crystal, space group, case, method, remark, average volume per atom [Å3/atom], expt.
MgCdZn5Se7, R3m, -, PBEsol+U, -, 23.1, -
In2Al2NP3, Amm2, -1.5% biaxial strain in the (001) plane, HSE06, -, 19.7, -
BeTe, F-43m, -, AFQMC, -, 22.3, -
CrSnO2, P63/mmc, -0.75% biaxial strain in the (11-20) plane, HSE06, -, 13.1, -
MgAgEu2, Amm2, -, PBEsol, -, 28.8, -
ordered MgS0.8Se0.2, I4/mmm, -, HSE06, -, 18.1, -
InCdIr4Sr4Si2, I4mm, -, r2SCAN+SOC, -, 24.4, -
ordered Ba0.5Sr0.5Ga2S2Se2, C222, pressure: 4 GPa, PBEsol, -, 23.3, -
MgBiO3, R-3, -, HISS, -, 13.1, -
cubic CdCsCl3, Pm-3m, -, r²SCAN, -, 29.2, volume = 28.12 Å³/atom (diffraction)
ordered Cs0.75Rb0.25Au, Pm-3m, -, HSE06, -, 50.5, -
NbYO4, P2/c, under uniaxial strain of -2.4% in the [100] direction, HSE06, -, 12.0, unstrained NbYO4 (C2/c): volume = 12.36 Å³/atom (diffraction)
GeSi3, P-6m2, -, r2SCAN+SOC, -, 20.7, -
AuPt2Y2Ca, I4mm, -, PET-MAD-S 1.6 (machine-learned potential), -, 22.0, -
CuSr2LiSb2, P-6m2, -, PET-MAD-S 1.6 (machine-learned potential), -, 27.0, -
Ba2CoGe, Cm, -, HSEsol, doubtful, 38.2, -
Cu2AuAg6Sn3, C2/m, -, PET-OMAD-S (machine-learned potential), -, 17.3, -
ScYPt2, P4/mmm, -, r²SCAN, -, 19.4, -
Al2Sr2Si2P3N3, P1, -, vdW-DF2, -, 18.3, -
Mg2Zn5S7, R3m, -, PBEsol, -, 20.1, -
chalcopyrite ZnSiN2, -, -, r²SCAN, -, 10.2, -
wurtzite InSb, -, -, PBEsol, -, 34.6, InSb (F-43m): volume = 33.85 Å³/atom (diffraction)
Cd5MgS6, Cm, (010) in-plane biaxial strain of -2.4%, r²SCAN, -, 24.3, -
AlIn4N2Sb3, R3m, -, r²SCAN, -, 25.3, -